First-principles data

We ran revPBE+D3 on Na3AlF6 (space group P21/c) and found that its calculated lowest direct bandgap is 7.13 eV.

We ran LAK on GdVO4 (space group I41/amd) and found that its volume per atom is 14.1 A^3/atom. In experiments on it, the volume is 13.86 Å³/atom (293 K, diffraction).

We ran HSE06 with spin-orbit coupling on olivine-type Cd$_{2}$GeO$_{4}$ (r²SCAN-relaxed geometry) and found that its calculated bandgap energy is 2.81 eV. Experimentally, Cd2GeO4 (Pnma) has a band gap of 3.15 eV (powder, photoelectrolysis spectra).

We ran revPBE on crocoite (CrPbO$_{4}$) (remark: it relaxed far from the starting structure) and found that its calculated bandgap energy is 2.05 eV. When it is measured, the band gap is 2.3 eV (monazite, monoclinic P21/n, optical absorption).

We ran r2SCAN+U with independent particles and r2SCAN+U's gap, at long wavelengths on perovskite MnRbF$_{3}$ (space group Pm$\bar{3}$m) (structure from r2SCAN with a Hubbard U correction) and found that its refractive index is 1.54 and its double refraction is 0.000. When MnRbF3 (Pm-3m) is measured, the refractive index is 1.478 (at 589 nm).

We ran PBE0 on B2 AlRh and found that its formation enthalpy is -1.41 eV/atom. As measured, it has a formation enthalpy of -212.7 kJ/mol (powder, direct synthesis calorimetry).

When scheelite-type SrMoO4 (space group I41/a) (on the r2SCAN+D4 structure) is calculated with r²SCAN, the clamped-ion dielectric permittivity ε(∞) is 3.48.

When Fe$_{2}$SrAs$_{2}$ (space group I4/mmm) is calculated with revTPSS (remark: in its own antiferromagnetic order), the net magnetic moment μ is 0.00 μB per atom.

When FeB-type PtY is calculated with r²SCAN, the unit-cell parameter a is 7.079 Å, the b-axis lattice constant is 4.489 Å and the length of lattice vector c is 5.555 Å.

When C15 Mo$_{2}$Zr (space group Fd$\bar{3}$m) is calculated with HSE06, the net magnetic moment μ is 0.00 μB per atom.

When w-AlN is calculated with HSE06+D3 (remark: of the electrons alone, at long wavelengths), the refractive index is 2.03 and the double refraction is 0.0444. Experimentally, it has a refractive index of 2.15 (at 413.3 nm).

When MnGeO$_{3}$ (space group Pbca) is calculated with PBE0, the calculated bandgap energy is 3.53 eV.

We ran BLYP on Nb2CAs MAX phase (space group P63/mmc) (remark: the same as without the splitting, since it is a metal in BLYP) and found that its maximum Gamma-point phonon wavenumber with the LO-TO correction is 553 cm⁻¹.

When huntite-type GdFe$_{3}$B$_{4}$O$_{12}$ is calculated with revPBE (remark: in its own antiferromagnetic order), the net magnetic moment μ is 0.00 μB per atom.

We ran r²SCAN on pyrochlore Ti$_{2}$Yb$_{2}$O$_{7}$ and found that its volume per atom is 11.4 A^3/atom. When Ti2Yb2O7 (Fd-3m) is measured, the volume is 11.68 Å³/atom (diffraction).

When MgO (space group Fm$\bar{3}$m) is calculated with AM05, the isotropic modulus of rigidity is 123 GPa, the isotropic Young's modulus is 292 GPa, the Poisson's ratio (polycrystalline average) is 0.184, the elastic constant C$_{11}$ is 284 GPa, the elastic constant C$_{12}$ is 89.0 GPa and the elastic constant C$_{13}$ is 89.0 GPa. In the lab, it shows a shear modulus of 130.8 GPa (periclase, single crystal, 298 K, Hill average from single-crystal moduli), a Young's modulus of 310 GPa (at room temperature, on a single crystal), a Poisson's ratio of 0.18 (295 K, Voigt-Reuss-Hill average of measured elastic constants), a C11 of 286 GPa (periclase, single crystal, 298 K) and a C12 of 93 GPa (periclase, single crystal, 298 K).

We ran r²SCAN on barite-type SrSO$_{4}$ (geometry: r2SCAN-rVV10) (remark: of the electrons alone, at long wavelengths) and found that its refractive index is 1.65 and its double refraction is 0.0125. In the lab, it shows a refractive index of 1.622 (celestine) and a size of the birefringence of 0.009 (celestite, single crystal, at 589 nm).

When Zn4Si2O7(OH)2·H2O (space group Imm2) is calculated with PBE+D3, the formation enthalpy is -1.73 eV/atom. Measurements on it find a formation enthalpy of -3865 kJ/mol for Zn4Si2H4O10, or -2.003 eV/atom (298.15 K, melt solution calorimetry).

When Mn$_{2}$SiO$_{4}$ (space group Pnma) is calculated with r2SCAN0, the formation enthalpy is -2.62 eV/atom. As measured, it has a formation enthalpy of -1730.5 kJ/mol (298 K).

When CuSiO$_{3}$·H$_{2}$O (space group R$\bar{3}$) is calculated with r2SCAN0, the formation enthalpy is -1.81 eV/atom. In the lab, it shows a formation enthalpy of -324.8 kcal/mol for CuSiO3(H2O), or -1.761 eV/atom (dioptase).

We ran HSEsol on fluorite CaF$_{2}$ and found that its calculated bandgap energy is 9.44 eV. As measured, CaF2 (Fm-3m) has a band gap of 12.1 eV (bulk).

When zinc-blende CuBr is calculated with PBE+D3, the static dielectric constant ε$_{0}$ is 8.4. In the lab, it shows a static permittivity of 8 (ZnS type).

We ran r2SCAN0 on Tl-2212 (Cu$_{2}$CaBa$_{2}$Tl$_{2}$O$_{8}$) and found that its spin magnetic moment μ$_{S}$ on the copper atom is 0.71 Bohr magnetons.

When CsBi3Se5 (space group Pnma) is calculated with LDA, the formation enthalpy is -0.57 eV/atom.